Simulation summary

BLYP run on alpha-InCl (remark: it relaxed far from the starting structure) finished: V/N = 38.8 Å^3/atom [experiment: volume = 29.56 Å³/atom (diffraction)]
HSE06 run on hexagonal close-packed Lu finished: V/N = 30.6 Å^3/atom [experiment: volume = 29.69 Å³/atom (diffraction)]
OFR2 run on hauerite (MnS2) in Pa-3 finished: V/N = 17.5 Å^3/atom [experiment: volume = 18.76 Å³/atom (diffraction)]
MS2 run on L12 ScAl3 in Pm-3m finished: V/N = 17.0 Å^3/atom
r²SCAN+rVV10 run on KEuGeS4 in P21 finished: V/N = 25.6 Å^3/atom [experiment: volume = 25.33 Å³/atom (167 K, diffraction)]
r²SCAN+D4 run on TlAsSe2 in P2_1/c, monoclinic finished: V/N = 28.5 Å^3/atom [experiment: volume = 27.29 Å³/atom (293 K, diffraction)]
r2SCAN run on spinel ZnFe2O4 in Fd-3m finished: V/N = 10.7 Å^3/atom [experiment: volume = 10.74 Å³/atom (diffraction)]
PBE0 run on hardystonite (Ca2ZnSi2O7) finished: V/N = 12.8 Å^3/atom [experiment: volume = 12.80 Å³/atom (diffraction)]
r²SCAN+D4 run on monoclinic WO3 in P2_1/c, monoclinic finished: V/N = 13.1 Å^3/atom [experiment: volume = 13.22 Å³/atom (diffraction)]
PBE+D3 run on chalcopyrite CdSnP2 in I-42d finished: V/N = 25.2 Å^3/atom
revTPSS run on tetragonal Pt2Si finished: V/N = 15.2 Å^3/atom [experiment: volume = 15.49 Å³/atom (diffraction)]
rVV10 run on USi3 in Pm-3m, cubic finished: V/N = 16.7 Å^3/atom [experiment: volume = 16.44 Å³/atom (diffraction)]
AM05 run on RbCuZrS3 in Cmcm, orthorhombic finished: V/N = 22.3 Å^3/atom
BLYP run on Lu2O3 in Ia-3 finished: V/N = 14.6 Å^3/atom [experiment: volume = 14.04 Å³/atom (diffraction)]
BLYP run on ScNi in Pm-3m, cubic finished: V/N = 16.4 Å^3/atom [experiment: volume = 15.94 Å³/atom (diffraction)]
vdW-DF3-opt2 run on YbCl2 in Pbca, orthorhombic finished: V/N = 24.4 Å^3/atom [experiment: volume = 25.61 Å³/atom (diffraction)]